{"formula": "fcc Ru", "case": "(111) biaxial strain, ε = +0.5%", "xc": "LDA", "volume [Å³ per atom]": 13.3, "observed": "unstrained Ru (P63/mmc): volume = 13.57 Å³/atom (diffraction)"}
{"formula": "K2PdBr6", "sg": "R-3, no. 148", "xc": "r2SCAN+D3(BJ)", "remark": "doubtful: the cell is unstable against strain in DFT", "elastic stiffness constant C11 [GPa]": 21.84, "elastic stiffness constant C12 [GPa]": 21.84, "elastic stiffness constant C13 [GPa]": 14.50, "elastic stiffness constant C33 [GPa]": 30.49, "elastic stiffness constant C44 [GPa]": 2.96}
{"formula": "Ga2S3", "sg": "Cm, no. 8", "case": "ε_[001] = -0.8%, uniaxial", "xc": "r2SCAN", "theoretical smallest direct gap [eV]": 1.944, "observed": "unstrained Ga2S3 (Cc): band gap = 3.4 eV"}
{"formula": "Al2TeO6", "sg": "P-31m, no. 162", "case": "(11-20) biaxial strain, ε = -3%", "xc": "PET-OMAD-S (machine-learned potential)", "volume [Å³ per atom]": 9.2}
{"formula": "PdGe", "sg": "P63/mmc, no. 194", "xc": "HSE06", "volume [Å³ per atom]": 16.7, "observed": "PdGe (Pnma): volume = 15.75 Å³/atom (diffraction)"}
{"formula": "MgSbAlTe4", "sg": "I-4, no. 82", "xc": "mTASK", "theoretical smallest direct gap [eV]": 1.250}
{"formula": "Ag2MoBr6", "sg": "R-3, no. 148", "case": "ε_[11-20] = -0.5%, uniaxial", "xc": "HSE06", "maximum local spin moment [μB]": 1.854}
{"formula": "CdI2-type SiS2", "sg": "P-3m1", "case": "at 8 GPa", "xc": "M06-2X", "theoretical bandgap energy [eV]": 4.21}
{"formula": "Tl3AsS3", "sg": "R3m", "case": "+0.8% biaxial strain in the (0001) plane", "xc": "vdW-DF-cx", "volume [Å³ per atom]": 26.2, "observed": "unstrained Tl3AsS3 (R3m): volume = 26.41 Å³/atom (diffraction)"}
{"formula": "HfFe4Ag", "sg": "F-43m", "xc": "PBEsol", "volume [Å³ per atom]": 13.0}
{"formula": "Li2HgSnS2Te2", "sg": "C2, no. 5", "case": "under +5.4% shear between [010] and [001]", "xc": "LC-ωPBE", "theoretical bandgap energy [eV]": 6.33}
{"formula": "NaScRuH6", "sg": "F-43m, no. 216", "case": "lattice parameters set to NaLaRuH6 values", "xc": "r2SCAN", "remark": "doubtful", "hole effective mass (harmonic mean over directions) [m_0]": 8.783}
{"formula": "In7AlSb8", "sg": "Pmm2, no. 25", "xc": "r2SCAN-L", "remark": "doubtful: it includes the strain energy of another functional's geometry", "formation energy [eV per atom]": 0.01}
{"formula": "B1 TbTe", "case": "(110) biaxial strain, ε = -1%", "xc": "HSE06", "magnetic moment per atom [μB per atom]": 3.11}
{"formula": "CuAl2-type FeGe2", "case": "under +4.5% shear between [110] and [001]", "xc": "AM05+SOC", "theoretical bandgap energy [eV]": 0.00, "observed": "unstrained FeGe2 (I4/mcm): band gap = 0 eV (metallic, no gap)"}
{"formula": "layered perovskite Sr2Nb2O7", "sg": "Cmc21, no. 36", "xc": "PBEsol", "volume [Å³ per atom]": 13.7, "observed": "volume = 13.58 Å³/atom (diffraction)"}
{"formula": "Cs3SbO4", "sg": "Imm2, no. 44", "xc": "HSE06", "theoretical bandgap energy [eV]": 4.39}
{"formula": "Cs4Ca2Cl4IBr3", "sg": "Amm2, no. 38", "case": "ε_[010] = -0.5%, uniaxial", "xc": "PET-MAD-S 1.6 (machine-learned potential)", "volume [Å³ per atom]": 38.6}
{"formula": "Mn7InN2", "sg": "P4/mmm, no. 123", "xc": "r2SCAN", "theoretical bandgap energy [eV]": 0.00}
{"formula": "C4H11NO2Te", "sg": "Pmn21, no. 31", "case": "P = 3 GPa", "xc": "r2SCAN+D4", "theoretical bandgap energy [eV]": 2.89}
{"formula": "Bi2S3", "sg": "Pccn, no. 56", "case": "+2.4% biaxial strain parallel to (001), zero out-of-plane strain", "xc": "PBEsol", "remark": "doubtful", "hole effective mass (harmonic mean over directions) [m_0]": 1.040}
{"formula": "Al2TaC2", "sg": "Immm, no. 71", "case": "P = 3 GPa", "xc": "WC", "mean density of states in a window of roughly ±0.2 eV centred on E_F [states/eV per atom]": 0.414}
{"formula": "RhPt5", "sg": "P4/mmm", "case": "+3% biaxial strain in the (001) plane", "xc": "r2SCAN", "volume [Å³ per atom]": 15.3}
{"formula": "ZnTe", "sg": "P42/mnm, no. 136", "case": "under +3% shear between [110] and [001]", "xc": "HSE06", "mean distance to the closest neighbouring atom [Å]": 2.634, "shortest Te–X distance (X in the first shell) [Å]": 2.629, "largest Te–ligand distance in the first coordination shell [Å]": 2.694}
{"formula": "PdPtGe2S6", "sg": "Cm, no. 8", "xc": "rev-vdW-DF2", "hole effective mass (harmonic mean over directions) [m_0]": 1.435}
{"formula": "Sc6SnGeO4", "sg": "C2/m, no. 12", "xc": "SevenNet-l3i5 (machine-learned potential)", "G_Hill [GPa]": 45.88, "E_VRH [GPa]": 118.8, "ν_H": 0.295, "longitudinal acoustic velocity (polycrystalline average) [km s⁻¹]": 5.744, "isotropic aggregate V_S [km s⁻¹]": 3.096, "Debye characteristic temperature from elastic data [K]": 415.6}
{"formula": "pyrite-type PtBi2", "sg": "Pa-3, no. 205", "xc": "BLYP", "volume [Å³ per atom]": 28.7, "observed": "volume = 25.09 Å³/atom (diffraction)"}
{"formula": "Cd3S2Te", "sg": "Cm, no. 8", "xc": "HSE06", "cell length a [Å]": 7.481, "unit cell dimension b [Å]": 12.97, "c [Å]": 7.489, "calculated density [g cm⁻³]": 5.127, "mean distance to the closest neighbouring atom [Å]": 2.596, "angle between the a and c axes of the conventional cell [degrees]": 109.4}
{"formula": "FeRh2Al3", "sg": "P4/mmm, no. 123", "xc": "r2SCAN", "B_0 [GPa]": 209}
{"formula": "Ba2ZrTiO6", "sg": "P4/mmm, no. 123", "xc": "HSE06", "theoretical smallest direct gap [eV]": 3.403}
{"formula": "ZnPb2S2Se", "sg": "C2, no. 5", "xc": "r2SCAN", "theoretical bandgap energy [eV]": 0.69}
{"formula": "ScSeTe", "sg": "P-1, no. 2", "xc": "r2SCAN", "B_0 [GPa]": 46}